[PET-OMAD-S+D3(BJ) (machine-learned potential)] ordered Mg₀.₅Zn₀.₅S [Pmc2₁, orthorhombic]: formation energy = -1.17 eV/atom
[r²SCAN] Zr4Se3S [C2]: energy of mixing from ZrS and ZrSe in the I41md structure = 15.40 meV/atom
[AM05] CaPtAl [P4/nmm], (100) surface, 10.5 Å film: work function = 2.96 eV
[PET-OMat-S (machine-learned potential)] LaYCo₂ intermetallic [Amm2, orthorhombic], (0 1 0) surface, 6.0 Å thick film: surface energy = 1.08 J/m2
[r2SCAN+rVV10] molybdenum phosphide [P3m1, trigonal], iron dopant on a molybdenum site (Fe_Mo), substitution level 1/18: density of states within about 0.4 eV of the Fermi level = 0.382 states/eV per atom, spin polarisation near the Fermi level = -3.57 %, net spin moment of the cell = 1.799 μB, largest spin moment on one atom = 2.305 μB
[PET-MAD-S 1.6 (machine-learned potential)] MgY₄Ag₅ intermetallic [P4/mmm, tetragonal], neutral silver vacancy (V_Ag) (site 3 of 3), vs. pure elements, 40 atoms/cell: formation energy = 1.34 eV
[r2SCANh] antimony sulfobromide [Pnma, orthorhombic]: computed widest gap near the Fermi level = 2.455 eV, computed gap between filled and empty levels = 2.455 eV [experiment: band gap = 2.22 eV]
[HSE06] calcium titanium rhodium arsenide Ca₂TiRh₄As₃ [P-4m2, tetragonal]: density of states within about 0.4 eV of the Fermi level = 0.423 states/eV per atom
[HSE06] strontium gadolinium oxide Sr₂GdO₄ [Pbam, orthorhombic], (1 0 0) surface, 15.3 Å thick film (remark: doubtful: it includes the strain energy of another functional's geometry): surface energy = 1.26 J/m2
[vdW-DF3-opt2] Zn6S5Te [C2], (100) surface, 5.8 Å film: ionization potential = 5.77 eV
[PBEsol] Nb2Cu3Al [P63/mmc], (10-10) surface, 12.8 Å film: density of states within about 0.2 eV of the Fermi level = 1.124 states/eV per atom
[r²SCAN] Ti₃Rh intermetallic [Cmcm, orthorhombic], (0 0 1) surface, 4.4 Å thick film: mean distance to the nearest neighbour = 2.501 Å, distance between the film's outermost nuclei = 2.127 Å, shortest distance between two atoms = 2.458 Å
[r²SCAN] niobium arsenide Nb₂As₃ [C2/m, monoclinic]: mean distance from Nb to its 6 nearest neighbours = 2.629 Å
[PBEsol] MgAg₄Al₂ intermetallic [R-3m, rhombohedral], (0001) surface, 20.8 Å thick film: surface energy = 0.81 J/m2
[HSEsol] magnesium tin selenide Mg₃SnSe₄ [I-42m, tetragonal], (1 0 0) surface, 15.4 Å thick film: computed band gap = 0.29 eV
[HISS] orthorhombic yttrium orthoaluminate, zinc dopant on an aluminum site (Zn_Al), substitution level 1/8: computed widest gap near the Fermi level = 6.854 eV, computed gap between filled and empty levels = 1.327 eV, net spin moment of the cell = 1 μB, largest spin moment on one atom = 0.201 μB